Compound, Symmetry, System, Method, Remark, Result, measured
PbMgBiH, "P4/nmm, tetragonal", fixed BaMgBiH cell, PBEsol, -, lowest ω_opt(Γ) (< 0 if imaginary) -415.9 cm^-1, -
ReCrB2, "Amm2, orthorhombic", -, HSEsol, -, volume 9 Å3/atom, -
Ti3C2Sn MAX phase, P63/mmc, -, HSE06, -, volume 13 Å3/atom, -
MgZnSi, "P-62m, hexagonal", -, r²SCAN-L, -, ΔEf 0.1 eV/atom, -
TaCr2Mn, "F-43m, cubic", "biaxial ε∥ = -1.2%, (111) plane", rSCAN, -, calculated bandgap energy 0.0 eV, -
B4 MgSe, -, -, r²SCAN, -, lattice parameter along the a axis 4.216 Å; c-axis length 6.805 Å; density ρ 3.274 g/cc; average nearest-neighbour interatomic distance 2.570 Å; shortest Mg–neighbor distance in the first coordination shell 2.570 Å; maximum first-shell Mg–neighbour separation r_max 2.577 Å, "a = 4.145, c = 6.723 Å (hexagonal); MgSe (halite type, Fm-3m): density = 4.27 g/cm³"
LaGaTeSe, "Pmc21, orthorhombic", -, HISS, -, me* 0.41 m_0, -
MgPtO3, "R3c, rhombohedral", -, PBEsol, -, volume 10 Å3/atom, -
Zr2GeS5Te, "Cm, monoclinic", -, r²SCAN+rVV10, -, density ρ 4.051 g/cc; average nearest-neighbour interatomic distance 2.378 Å; lattice parameter along the a axis 6.375 Å; unit cell dimension b 11.31 Å; c-axis length 6.193 Å; angle β between the conventional lattice vectors a and c 94.62 degrees, -
KTaO3, "Pm-3m, cubic", -, LDA, -, volume 12 Å3/atom, "volume = 12.69 Å³/atom (298 K, diffraction)"
Zr2VMo2, "R-3m, rhombohedral", -, PBEsol, -, compression modulus 158 GPa, -
Lu2IrNi3, "R-3m, rhombohedral", fixed Sc2IrNi3 cell, HSE06, -, density of states N(E) averaged over approximately EF ± 0.2 eV 0.494 states/eV per atom, -
Ti2Mo2N3, "C2/m, monoclinic", -, PBEsol, -, Debye temperature from elastic constants 634.5 K, -
SrTaPt, P4/nmm, -, PBEsol, without LO-TO splitting, highest-frequency Γ mode without LO–TO splitting 187 cm^-1, -
CdInAlSe3Te, "P1, triclinic", uniaxial strain ε = +2.4% along [100], r²SCAN, without LO-TO splitting, highest-frequency Γ mode without LO–TO splitting 351 cm^-1, -
SrSb2SnO6, "R3, rhombohedral", uniaxial strain ε = +1.5% along [0001], PBEsol, -, lattice parameter along the a axis 6.013 Å; c-axis length 16.48 Å; density ρ 5.270 g/cc; average nearest-neighbour interatomic distance 2.064 Å; shortest O–neighbor distance in the first coordination shell 2.002 Å; maximum first-shell O–neighbour separation r_max 2.345 Å, -
hcp Ru, "P63/mmc, hexagonal", "+3% uniaxial deformation along [11-20], cell otherwise fixed", EAM (force field), -, total energy per atom referenced to zero strain 13.18 meV/atom; stress along the uniaxial loading direction (positive for tension) 9.205 GPa, -
NbCoGa2, "P4/mmm, tetragonal", -, optB86b-vdW+SOC, -, density of states N(E) averaged over approximately EF ± 0.2 eV 0.531 states/eV per atom; maximum site-projected spin moment 0.371 Bohr magnetons; magnitude of the largest atomic orbital magnetic moment 0.019 Bohr magnetons, -
In2NiCu, "P4/mmm, tetragonal", -, rMS-RPBEl, -, ΔEf 0.0 eV/atom, -
K2H6GeO6, R-3, -, RPA@r²SCAN, doubtful: it includes the strain energy of another functional's geometry, ΔEf -1.4 eV/atom, -
InAl2GaAsSb3, "Pm, monoclinic", -, r²SCAN, -, average bond length from Al to its 4 closest atoms 2.635 Å; average bond length from Ga to its 4 closest atoms 2.631 Å, -
TiVMo2O6, R3, "+3.6% biaxial strain in the (0001) plane, other dimensions held", r²SCAN, "doubtful: the cells may be in different spin or electronic states, so their differences needn't come from the stated change", average nearest-neighbour interatomic distance 2.077 Å; shortest O–neighbor distance in the first coordination shell 2.052 Å; maximum first-shell O–neighbour separation r_max 2.138 Å, -
CaSnO3, R-3, -, DD-RSH-CAM, -, calculated minimum direct energy gap 6.672 eV, -
sphalerite-type CdTe, -, uniaxial strain ε = +0.8% along [110], HSE06, -, calculated minimum direct energy gap 1.474 eV; total energy per atom referenced to zero strain 0.289 meV/atom; stress along the uniaxial loading direction (positive for tension) 0.328 GPa, "unstrained CdTe (sphalerite, F-43m): band gap = 1.5 eV (at Γ)"
Hg2SbPO4I2, "Pm, monoclinic", -, rVV10, -, ΔEf -1.0 eV/atom, -
In2B2AsSb3, "Pmm2, orthorhombic", -, rev-vdW-DF2, doubtful: it includes the strain energy of another functional's geometry, ΔEf 0.4 eV/atom, -
Si, Ia-3, +0.5% biaxial strain in the (111) plane, LDA, -, volume 18 Å3/atom, unstrained Si (Ia-3): volume = 18.26 Å³/atom (diffraction)
Ba2LaO3F, "P4/nmm, tetragonal", -, SevenNet-l3i5+D3(BJ) (machine-learned potential), -, lowest ω_opt(Γ) (< 0 if imaginary) -101.7 cm^-1, -
MgNbCo2, P4/mmm, -, r²SCAN, -, ΔEf 0.0 eV/atom, -
W2AlGaS8, Cm, -, HSE06, -, calculated bandgap energy 0.5 eV, -
ZnCd4S2Se3, R3m, "+2% biaxial strain in the (0001) plane, other dimensions held", r²SCAN+rVV10, -, calculated minimum direct energy gap 0.989 eV, -
V4Cr, I4/m, -, LDA, -, density of states N(E) averaged over approximately EF ± 0.2 eV 1.399 states/eV per atom, -